Computed values

When Na3Sb (P63/mmc) is measured, the band gap is 1.1 eV (hexagonal, n-type photocathode). Within GW (G0W0 from PBE), hexagonal Na3Sb (space group P63/mmc) is found to have a calculated band gap of 1.0 eV.

Within DFT (LDA), Cd5S2SeTe2 (space group R3m, no. 160) (uniaxial [0001] strain of -1.5%) is found to have a volume of 28 Å³ per atom.

Within SevenNet-l3i5 (machine-learned potential), Ni3NdC (space group Pm-3m, no. 221) (pressure: 1.5 GPa) is found to have a volume of 13 Å³ per atom.

Within revTPSS, rutile-type ruthenium(IV) oxide (biaxial ε_∥ = -3.6%, (001) plane) is found to have a density of states within about 0.2 eV of the Fermi level of 0.455 states/eV per atom.

Al3PAs2 (space group Cmc21, no. 36) (uniaxial [010] strain of -1.5%) was studied in rSCAN, where its volume equals 22 Å³ per atom.

Within DFT-PBEsol, CGeSi4 (space group Imm2, no. 44) is found to have a density of 3.274 g/cm³, a mean distance to the nearest neighbour of 2.169 Å, a lattice constant a of 3.588 Å, a lattice constant b of 3.592 Å, a lattice constant c of 15.51 Å and a mean distance from the C site to its 4 nearest neighbours of 2.042 Å.

As measured, Mg2Pb (Fm-3m) has a volume of 26.62 Å³/atom (diffraction). antifluorite magnesium plumbide was studied in DFT-PBEsol, where its volume equals 27 Å³ per atom.

TiNiSi-type NiMnGe (uniaxial ε_[010] = +3.6%, ε_⊥ = 0) was studied in DFT-PBE, where its density of states within about 0.4 eV of the Fermi level equals 0.544 states/eV per atom, its spin polarisation near the Fermi level equals -27.45 %, its largest spin moment on one atom equals 3.090 μB and its energy relative to the unstrained cell equals 9.310 meV/atom.

L12 TiZn3 (space group Pm-3m) (on the lattice of TiPd3) was studied in SevenNet-l3i5 (machine-learned potential), where its shear modulus (Hill average) equals 35.94 GPa, its Young's modulus (Hill average) equals 96.20 GPa, its elastic constant C11 equals 130.5 GPa, its elastic constant C12 equals 83.55 GPa, its elastic constant C44 equals 47.83 GPa and its Poisson's ratio (Hill average) equals 0.338.

Within PET-MAD-S 1.6 (machine-learned potential), Al5W (space group P6322, no. 182) is found to have a shear modulus (Hill average) of 85.95 GPa, a Young's modulus (Hill average) of 210.4 GPa, an elastic constant C11 of 229.0 GPa, an elastic constant C12 of 75.35 GPa, an elastic constant C13 of 65.92 GPa and an elastic constant C33 of 273.2 GPa.

15R-zinc sulphide was studied in DFT-PBEsol, where its energy relative to the P63mc (form 1) structure equals -0.06 meV/atom.

Hg3S2Se (space group I-4m2, no. 119) was studied in PET-MAD-S 1.6 (machine-learned potential), where its shear modulus (Hill average) equals 12.49 GPa, its Young's modulus (Hill average) equals 34.64 GPa, its elastic constant C11 equals 73.42 GPa, its elastic constant C12 equals 32.89 GPa, its elastic constant C13 equals 46.86 GPa and its elastic constant C33 equals 59.22 GPa.

Within DFT-PBE, SnHfO4 (space group Cmmm, no. 65) (biaxial ε_∥ = +0.8%, (100) plane) is found to have a lowest optical phonon at the zone centre (negative if imaginary) of 117.0 cm⁻¹ and a mean electronic relative permittivity of 4.573.

Within PET-OMAD-S (machine-learned potential), WS3 (tungsten trisulphide) (space group Pm-3m, no. 221) is found to have a lowest optical phonon at the zone centre (negative if imaginary) of 34.94 cm⁻¹.

Experiment gives unstrained HgSe (F-43m) a volume of 28.07 Å³/atom (diffraction). zinc-blende HgSe (space group F-43m) (+1.5% biaxial strain in the (001) plane) was studied in PET-OMAD-S (machine-learned potential), where its volume equals 29 Å³ per atom.

Within DFT-PBEsol, Zr3NbO8 (space group I4/mmm, no. 139) (pressure: 3 GPa) is found to have a density of states within about 0.4 eV of the Fermi level of 0.330 states/eV per atom.

Experiment gives VN (Fm-3m) a volume of 8.82 Å³/atom (293 K, diffraction). Within DFT-PBE, WC-type VN (space group P-6m2) is found to have a volume of 9 Å³ per atom.

AlPN2 (space group Pmma, no. 51) was studied in DFT-PBEsol (remark: doubtful: it includes the strain energy of another functional's geometry), where its formation energy equals -0.2 eV per atom.

MgS (magnesium sulphide) (space group P63mc, no. 186) (uniaxial ε_[1-100] = -1.5%, ε_⊥ = 0) was studied in PBEsol+D3, where its mean electron effective mass equals 0.25 electron masses.

In the lab, SnO2 (P42/mnm) shows a volume of 11.91 Å³/atom (diffraction). Within rigid-ion Morse (force field), tetragonal rutile stannic oxide is found to have a volume of 12 Å³ per atom.

ordered AlSe0.75S0.25 (space group P3m1, no. 156) (uniaxial [11-20] strain of +1%) was studied in GW (G0W0 from PBE), where its calculated band gap equals 2.0 eV.

ZnGeN2 (space group P-6m2) (on the lattice of ZnSiN2) was studied in DFT-PBE (remark: doubtful), where its density of states within about 0.2 eV of the Fermi level equals 0.168 states/eV per atom.

A nanosheet of GeS (germanium monosulfide) (uniaxial strain of -1.5% parallel to the shortest primitive vector) was studied in SevenNet-0 (machine-learned potential) (remark: without LO-TO splitting), where its highest zone-center phonon frequency equals 225 cm⁻¹.

ScGa3O6 (space group R3) was studied in MACE-MPA-0 (machine-learned potential), where its volume equals 10 Å³ per atom.

Within DFT-PBEsol, Sn2CaSrO6 (space group Fm-3m, no. 225) (pressure: 5 GPa) (remark: doubtful) is found to have a hole mass (harmonic mean over directions) of 0.981 m_e.

Within DFT-PBE, Sn3Ge2SiN8 (space group Pm, no. 6) (remark: doubtful) is found to have a hole mass (harmonic mean over directions) of 1.662 m_e.

TaRuBa2O6 (space group P4/mmm, no. 123) (biaxial ε_∥ = +1%, (001) plane) was studied in DFT-HSE06, where its calculated band gap equals 0.0 eV.

Within SevenNet-l3i5 (machine-learned potential), Co3Ti3Ge2Si (space group P-6, no. 174) (remark: without LO-TO splitting) is found to have a highest zone-center phonon frequency of 371 cm⁻¹.

Al2Fe (space group I4/mmm, no. 139) (in the unit cell of RuAl2) was studied in PET-OMat-S (machine-learned potential), where its shear modulus (Hill average) equals 64.66 GPa, its Young's modulus (Hill average) equals 154.2 GPa, its elastic constant C11 equals 117.6 GPa, its elastic constant C12 equals 50.69 GPa, its elastic constant C13 equals 68.24 GPa and its elastic constant C33 equals 159.5 GPa.

Pb2ZrTiO6 (PZT 50/50) (space group R3m, no. 160) was studied in DFT-PBE, where its volume equals 14 Å³ per atom.

Within PET-OMAD-S (machine-learned potential), MoW2S9 (space group Cmmm, no. 65) is found to have a lowest optical phonon at the zone centre (negative if imaginary) of -122.6 cm⁻¹.

Within PW91, Co4MoNb (space group F-43m, no. 216) (uniaxial [111] strain of +2%) is found to have a density of states within about 0.2 eV of the Fermi level of 1.782 states/eV per atom.